[PET-OMAD-S (machine-learned potential)] K₂NaGaH₆ (#225): shear modulus (Hill average) = 20.18 GPa, Young's modulus (Hill average) = 47.73 GPa, elastic constant C11 = 52.43 GPa, elastic constant C12 = 11.41 GPa, elastic constant C44 = 19.96 GPa, highest zone-centre vibration of the computed cell = 1494 cm⁻¹
[r2SCAN] Cu₇P (#225): density of states within about 0.4 eV of the Fermi level = 0.260 states/eV per atom
[r2SCAN] (010)-oriented Ba₃Ag₂Sn₂ surface (#12), 7.4 Å film: mean distance to the nearest neighbour = 3.071 Å, distance between the film's outermost nuclei = 5.012 Å, shortest distance between two atoms = 2.805 Å
[r2SCAN] (110)-oriented NbPd surface (#123), 9.8 Å film: mean distance to the nearest neighbour = 2.739 Å, distance between the film's outermost nuclei = 7.758 Å, shortest distance between two atoms = 2.699 Å
[r2SCAN] (100)-oriented BaSnNb₂O₈ surface (#12), 9.0 Å film: ionization energy = 6.20 eV
[HSE06] (100)-oriented NiAl₂ surface (#71), 6.2 Å film (remark: doubtful: the k-mesh, or the interpolation on it, may be too coarse): work function = 4.58 eV
[B3LYP] GaAl₄P₂Sb₂As (#5): calculated band gap = 1.94 eV
[HSE06] Ag4Ga4Se7S (P1): mean distance from Se to its 4 nearest neighbours = 2.546 Å
[PBEsol] SrSnF₆ (#225), gallium replacing tin, 1 in 4: net spin moment of the cell = 1 μB, largest spin moment on one atom = 0.157 μB
[HSE06] Rb₃PtO₄ (#139), neutral rubidium vacancy (4-fold site), 32-atom cell: density of states within about 0.4 eV of the Fermi level = 0.643 states/eV per atom
[PET-OMat-S (machine-learned potential)] ZrMnGe2 (P4/nmm), V substituting for Mn, 1 in 8: substitution energy = 0.10 eV
[PBEsol] Ca₄IrCu (#15): elastic Debye temperature = 202.8 K
[PBEsol] Ac₂CoCuO₆ (#12), neutral cobalt vacancy, 40-atom cell (remark: doubtful): net spin moment of the cell = 5.623 μB
[r²SCAN+D3(BJ)-ATM] Sc2I3 (C2/m), neutral I vacancy (site 1 of 3), 30-atom cell, Sc-rich: formation energy = 1.00 eV
[B1WC] ZnSnPSb (#24): calculated widest gap near the Fermi level = 0.532 eV, calculated gap between filled and empty levels = 0.532 eV
[r²SCAN+rVV10] Ba2LaRuO6 (R-3), Na substituting for Ba, 1 in 6 (remark: not the ground state): net spin moment of the cell = 8 μB, largest spin moment on one atom = 1.722 μB
[PBEsol] YMn₂Si (#160): lattice constant a = 3.846 Å, lattice constant c = 15.13 Å, density = 5.831 g/cm³, mean distance to the nearest neighbour = 2.450 Å, shortest distance between two atoms = 2.251 Å
[HSE06] MoRh7 (Fm-3m), neutral C interstitial, 32-atom cell, Rh-rich (remark: doubtful: it includes the strain energy of another functional's geometry): formation energy = 0.77 eV
[PBEsol] Föppl-structure dilithium peroxide, scandium replacing lithium (site 1 of 2), 1 in 16 (remark: doubtful): calculated widest gap near the Fermi level = 1.133 eV; vs expt.: undoped LiO (P63/mmc): optical gap 3.0 eV (powder, 295 K, UV/Vis diffuse reflectance)
[HSE06] PdNi₂Si₃ (#99), tin replacing silicon (site 1 of 6), 1 in 24 (remark: doubtful: it includes the strain energy of another functional's geometry): substitution energy = 1.20 eV
[optB88-vdW] La2Ir3Hg (R-3m) (remark: doubtful: it includes the strain energy of another functional's geometry): formation energy = -0.64 eV per atom
[r²SCAN+D3(BJ)-ATM] ZnAg₅Nb₂S₈ (#21), far pair (remark: doubtful: it includes the strain energy of another functional's geometry): interaction energy of the pair (negative for attraction) = 0.025 eV
[HSE06] (11-20)-oriented Ni₂CuAl₅ surface (#160), 6.9 Å film: calculated band gap = 0.00 eV
[HSE06] MgSnBi2 (I-42d), (110) surface, 11.9 Å film: electron affinity = 4.12 eV
[r2SCAN] In₂GaAlAs₄ (#160), silicon replacing aluminum, 1 in 4: lattice constant a = 4.176 Å, lattice constant c = 40.86 Å, mean distance from the doped site to its 4 nearest neighbours = 2.470 Å, change in volume per atom = 0.417 %
[PBEsol] Fe₃PtNi₄ (#47), neutral nickel vacancy, 32-atom cell: mean outward shift of the defect site's first shell of neighbours = -0.017 Å, largest shift of a host atom = 0.069 Å
[WC] KRbCoF₆ (#216) (remark: doubtful: the run may have ended in a false, metastable or unconverged electronic or spin state): magnetic moment = 0.47 μB per atom
[PBEsol] Sr4Nb3O10 (I4/mmm), neutral Sr vacancy (12-fold site), 34-atom cell: density of states within about 0.4 eV of the Fermi level = 0.206 states/eV per atom
[PBEsol] In2Te, (110) film, about 12 Å thick, with Tl for the outermost In: density of states within about 0.2 eV of the Fermi level = 0.365 states/eV per atom
[r²SCAN+D3(BJ)] NbRh₄Al₅ (#123) (remark: doubtful: it includes the strain energy of another functional's geometry): formation energy = -1.02 eV per atom
[PBEsol+DMFT] chromium antimony triselenide (#62), zinc replacing chromium, 1 in 8: largest lasting moment of a d shell in the paramagnet = 3.232 μB, largest instantaneous moment of a d shell = 3.441 μB
[r2SCAN] Cu2HgSnS2Te2 (Fmm2), Cd substituting for Hg, 1 in 4: lattice constant a = 8.372 Å, lattice constant b = 8.389 Å, lattice constant c = 11.66 Å, mean distance from the doped site to its 4 nearest neighbours = 2.703 Å, change in volume per atom = -0.172 %